[DFT (r2SCAN)] Ti2RhNi8 (space group C2/m): formation energy = -0.3 eV/atom
[MACE-MPA-0 (machine-learned potential)] V2AlC MAX phase (space group P63/mmc): formation energy = -0.5 eV/atom; vs measured: formation enthalpy = -188 kJ/mol, or -0.488 eV per atom (give or take 0.037, at 298 K, from a reaction's equilibrium temperature)
[DFT (LDA)] Ti3Pt3Si2Ge (space group P-6): formation energy = -1.0 eV/atom
[DFT (r2SCAN)] Ta3V4 (space group I4/mmm): formation energy = 0.0 eV/atom
[DFT (r2SCAN)] BaCu2FeS4 (space group I-42m): formation energy = -0.9 eV/atom
[DFT (r2SCAN)] SiGe4 (space group R-3m): formation energy = 0.0 eV/atom
[DFT (PBEsol)] TaPdCuIn (space group F-43m): formation energy = -0.1 eV/atom
[DFT (PBEsol)] VWB4 (space group Pmma): formation energy = -0.5 eV/atom
[hybrid DFT (HSE06)] Ag1 Au2 Bi1 Ca4 (space group R-3m): formation energy = -0.7 eV/atom
[DFT (LDA)] Ag2 As1 O4 Y1 (space group P2/m) (remark: doubtful: it includes the strain energy of another functional's geometry): formation energy = -1.5 eV/atom
[hybrid DFT (HSE06)] C3 P1 V6 (space group R3) (remark: doubtful: it includes the strain energy of another functional's geometry): formation energy = -0.5 eV/atom
[MACE-MPA-0 (machine-learned potential)] Mo1 Se3 Te1 Zr1 (space group Pm) (remark: doubtful: it includes the strain energy of another functional's geometry): formation energy = -0.8 eV/atom